Computed values

At the HSE06 hybrid DFT level, Na2ScInS4 (P2/m, No. 10) shows a calculated VBM–CBM gap of 2.33 eV.
At the r2SCAN meta-GGA level, Zr3NiIr2Zn2Ga (Amm2) shows a ρλ along the worst axis of 25.5 ×10⁻¹⁶ Ω m².
At the r2SCAN meta-GGA level, Ag3Au3Sn2 (C2/m, No. 12) shows a real part of the dielectric function at 633 nm of -14 and an imaginary dielectric function ε2(633 nm) of 20.
According to r2SCAN meta-GGA, Au4InSnSb2 (I4/mmm, No. 139) has an unscreened Drude ħω_p of 8.63 eV, a minimum unscreened plasma energy over polarizations of 8.15 eV, a lowest plasmon energy of 10.13 eV, a localized surface plasmon resonance quality factor −ε1/ε2 at 633 nm of 0.93, a solar energy absorption of an opaque layer of 16 % and a visible light transmission (VLT) through a 10 nm film of 14 %.
According to r2SCAN meta-GGA, Ag2As2O7 (C2/m, No. 12) has a bulk modulus divided by modulus of rigidity of 2.63, a longitudinal speed of sound of 4.75 km s⁻¹, a transverse acoustic velocity of 2.39 km s⁻¹, a Debye-averaged speed of sound of 2.68 km s⁻¹, a Debye temp. of 331 K and a minimum lattice contribution to the thermal conductivity of 0.91 W/(m K).
At the r2SCAN meta-GGA level, NaCu2H3S2O10 (C2/m) shows an average electron effective mass of 27.00 mₑ.
At the r2SCAN meta-GGA level, Sr4Pd3Ge (Pmm2, No. 25) shows a Pd 4d orbital occupancy per atom of 9.6, an occupied Pd 4d band centre relative to EF of -2.62 eV, a Ge 4s orbital occupancy per atom of 1.7, an occupied Ge 4s band centre relative to EF of -8.24 eV, a Ge 4p orbital occupancy per atom of 3.7 and an occupied Ge 4p band centre relative to EF of -1.85 eV.
At the r2SCAN + spin-orbit coupling level, L21 Co2NbGa shows a magnetic polarization J (spin only) of 0.45 T. Experimentally, it has a saturation moment per atom of 0.4475 μB (10 K, magnetization).
At the r2SCAN meta-GGA level, Pd6CuAg2 (C2/m, No. 12) shows a 44 component of the elastic stiffness tensor in Voigt notation of 74.7 GPa, a 55 component of the elastic stiffness tensor in Voigt notation of 43.1 GPa, a 66 component of the elastic stiffness tensor in Voigt notation of 75.5 GPa, a 15 component of the elastic stiffness tensor in Voigt notation of 22.5 GPa, a 25 component of the elastic stiffness tensor in Voigt notation of 1.7 GPa and a 35 component of the elastic stiffness tensor in Voigt notation of -21.7 GPa.
According to r2SCAN meta-GGA, antifluorite Rh2P has a dip position in the reflection spectrum of 530 nm and a reflectivity at the dip of 48 %.
At the r2SCAN+rVV10 shifted to the HSE06 gap level, RbSrGeCl5 (C2/c, No. 15) shows a 589 nm refractive index for polarization 15° off the c-axis of 1.74, a real part of the refractive index for E ∥ b at 589 nm of 1.75 and a refractive index at 589 nm in a direction 38° from the a axis of 1.82.
At the r2SCAN meta-GGA level, LiRa4Sb3O12 (Im-3m, No. 229) shows a shortest Sb–O distance of 1.91 angstrom, a shortest Li–O distance of 2.28 angstrom and a shortest Ra–O distance of 2.96 angstrom.
According to r2SCAN meta-GGA, Fe3Sn (Pmmn, No. 59) has a net spin moment of 2.01 μB per atom. In the lab, Fe3Sn (P63/mmc) shows a net moment of 1.7 μB/atom (at 2 K, by SQUID magnetometry, on a single crystal).
At the r2SCAN meta-GGA level, Mg3Au4Sn (Im-3m, No. 229) shows a reflectivity at 450 nm of 83 %, a reflectivity at 550 nm of 80 %, a reflectivity at 633 nm of 85 % and a reflectivity at 650 nm of 86 %.
At the r2SCAN+U level, Na2FeOsO6 (C2/m, No. 12) shows a heat of formation of -1.58 eV per atom.
According to r2SCAN meta-GGA, V6MnGa (Pm-3) has a V local moment of 0.34 μ_B and a Mn local moment of -2.55 μ_B.